Computed values

At the GFN1-xTB (tight binding) level, monoclinic ordered Ga0.75Al0.25As in Cm shows an average volume per atom of 23.4 Å^3/atom.
According to PET-OMAD-S (machine-learned potential), monoclinic In2Ga2N3As in Pm (uniaxial [100] strain of -1.5%) has an average volume per atom of 15.8 Å^3/atom.
According to r²SCAN, rhombohedral ScGaO3 in R32 (+2.4% (0001) biaxial strain) has an average volume per atom of 11.0 Å^3/atom.
According to PET-OMAD-S (machine-learned potential), trigonal Pb2CdSeTe2 in P3m1 (pressure: 3 GPa) has an average volume per atom of 27.8 Å^3/atom.
Experimentally, unstrained RuO2 (P42/mnm) has a volume of 10.46 Å³/atom (diffraction). At the GFN1-xTB (tight binding) level, tetragonal RuO2 (ruthenium dioxide) in P42/mnm (-1.2% (001) biaxial strain) shows an average volume per atom of 10.4 Å^3/atom.
According to SevenNet-l3i5 (machine-learned potential), GdRuNiSi2 in I-4m2 (+1.5% uniaxial strain along [001]) has an average volume per atom of 16.2 Å^3/atom.
Measurements on unstrained YCo3B2 (P6/mmm) find a volume of 11.11 Å³/atom (diffraction). According to PET-OMat-S (machine-learned potential), hexagonal YCo3B2 in P6/mmm (+2% (0001) biaxial strain) has an average volume per atom of 11.0 Å^3/atom.
According to SevenNet-l3i5 (machine-learned potential), orthorhombic FeCoPtNi in Pmmm (-0.8% (001) biaxial strain) has an average volume per atom of 12.2 Å^3/atom.